## Mg₆Sb₃As (space group R3̄m), at 1 GPa
SevenNet-0 (machine-learned potential) results
cell volume per atom: 27.1 Å3/atom

## Li₂InBi (space group Fm3̄m), at 2 GPa
DFT-PBEsol results
polycrystalline shear modulus in the Voigt-Reuss-Hill approximation: 22.74 GPa
isotropic Young's modulus in the Voigt–Reuss–Hill (VRH) scheme: 58.31 GPa
C11: 78.66 GPa
C12: 27.51 GPa
C44: 21.03 GPa
Poisson's ratio (Voigt–Reuss–Hill average): 0.282

## bcc cobalt metal
DFT-r2SCAN results
mean density of states in a window of roughly ±0.2 eV centred on EF: 0.954 states/eV per atom
⟨vF⟩: 4.929 10⁵ m/s
spin polarisation of the electronic states near the Fermi level: -71.84 %
maximum local spin moment: 2.002 μ_B
measured: Co (Im-3m): ordered moment 1.7 μB (film, for Co)

## MnIr₃ (space group Cmcm)
DFT-PBE results
total magnetic moment per atom: 0.00 μB/atom

## TaMoS₄, two-dimensional crystal, +1.6% biaxial strain in its plane
optB86b-vdW results
mean density of states in a window of roughly ±0.2 eV centred on EF: 0.421 states/eV per atom

## W₂CoAg (space group Pmmm)
MACE-MPA-0 (machine-learned potential) results
ΔEf: 0.47 eV atom⁻¹

## PtPdNi₂ (space group R3m)
WC results
total magnetic moment per atom: 0.48 μB/atom

## MoAg (space group Cmmm), +2% biaxial strain in the (100) plane, other dimensions held
DFT-PBE results
remark: without LO-TO splitting
highest phonon wavenumber at q = 0 (without LO–TO splitting): 178 cm^-1

## MoSe2, sheet
GFN1-xTB (tight binding) results
computed smallest direct gap: 1.302 eV

## SnMgO₂ (space group Cm)
DFT (LDA) results
computed energy gap: 1.32 eV

## TaN (space group P63/mmc)
AM05 results
mean density of states in a window of roughly ±0.2 eV centred on EF: 0.250 states/eV per atom

## PbHgS2 (space group P3m1)
MACE-MPA-0 (machine-learned potential) results
remark: without LO-TO splitting
highest phonon wavenumber at q = 0 (without LO–TO splitting): 228 cm^-1

## CrHfC2 (space group R-3m)
SevenNet-0 (machine-learned potential) results
remark: without LO-TO splitting
highest phonon wavenumber at q = 0 (without LO–TO splitting): 704 cm^-1

## beta-LAH, +2% uniaxial strain along [001], other dimensions held
HSE06@PBE results
computed smallest direct gap: 4.896 eV

## Fe2RhCo (space group Cmmm)
DFT-PBEsol results
a: 5.729 Å
lattice constant b: 11.66 Å
lattice parameter c: 2.866 Å
theoretical density: 9.491 g/cm³
avg. NN distance rNN: 2.467 Å
distance from rhodium to the closest atom in its first coordination shell: 2.528 Å

## Ba2ZrTiO6 (space group Amm2)
DFT-PBEsol results
a: 8.087 Å
lattice constant b: 5.850 Å
lattice parameter c: 5.886 Å
theoretical density: 6.079 g/cm³
avg. NN distance rNN: 2.126 Å
distance from oxygen to the closest atom in its first coordination shell: 1.846 Å

## InAlO₃ (space group P6₃/mmc), -0.5% uniaxial strain along [0001]
DFT-PBEsol results
remark: without LO-TO splitting
highest phonon wavenumber at q = 0 (without LO–TO splitting): 769 cm^-1

## In₂AlN₃ (space group Imm2), -3.6% uniaxial strain along [001], other dimensions held
SevenNet-l3i5+D3(BJ) (machine-learned potential) results
lowest optical phonon frequency at Γ (imaginary shown as negative): 109.4 cm^-1

## Cu3Co2Ni (space group P-3m1)
DFT-r2SCAN results
mean density of states in a window of roughly ±0.2 eV centred on EF: 0.631 states/eV per atom
spin polarisation of the electronic states near the Fermi level: -46.55 %
maximum local spin moment: 1.919 μ_B

## Sr₂CuO₂Br (space group R3̄m)
r²SCANh results
computed smallest direct gap: 3.830 eV

## LaAsTe (space group Pnma), +3.6% biaxial strain in the (001) plane, other dimensions held
DFT-PBE results
remark: doubtful: the gap is so narrow that the bands may be crossed or inverted
computed energy gap: 0.07 eV

## CuGe₂SnO₅ (space group P3m1), +0.5% biaxial strain in the (0001) plane
rev-vdW-DF2 results
out-of-plane strain normal to (0001): -0.596 %

## Pb₃MgSnS₅ (space group I4mm)
DFT-PBE results
computed energy gap: 0.46 eV

## ScRuGe (space group P6̄2m)
vdW-DF-C09 results
mean density of states in a window of roughly ±0.2 eV centred on EF: 0.308 states/eV per atom

## NaFe₅F₁₂ (space group Cmmm)
PBE+U results
total magnetic moment per atom: 0.28 μB/atom

## PdTaNbS6, sheet
DFT-PBEsol results
work function φ: 5.64 eV

## V₆BiSb (space group P6̄m2), +1% biaxial strain in the (11-20) plane
PET-MAD-S 1.6 (machine-learned potential) results
cell volume per atom: 16.0 Å3/atom

## TiTaGe₂Si₂ (space group C2)
MACE-MPA-0 (machine-learned potential) results
ΔEf: -0.40 eV atom⁻¹

## In₄PAs₂Sb (space group R3m), -0.75% biaxial strain in the (0001) plane
GFN1-xTB (tight binding) results
cell volume per atom: 28.9 Å3/atom

## GaBP₂ (space group P4̄m2)
DFT-PBE results
ΔEf: -0.21 eV atom⁻¹

## AlInGa₆Sb₈ (space group F4̄3m), at 0.5 GPa
DFT-r2SCAN results
a: 12.35 Å
theoretical density: 5.409 g/cm³
avg. NN distance rNN: 2.662 Å
distance from aluminum to the closest atom in its first coordination shell: 2.680 Å
maximum distance from Al to its first-shell neighbors: 2.680 Å
relative change in volume ΔV/V0: -0.934 %

## NaLiTaNbO6 (space group R3), -1% biaxial strain in the (10-10) plane
PBE0@PBE results
computed energy gap: 5.76 eV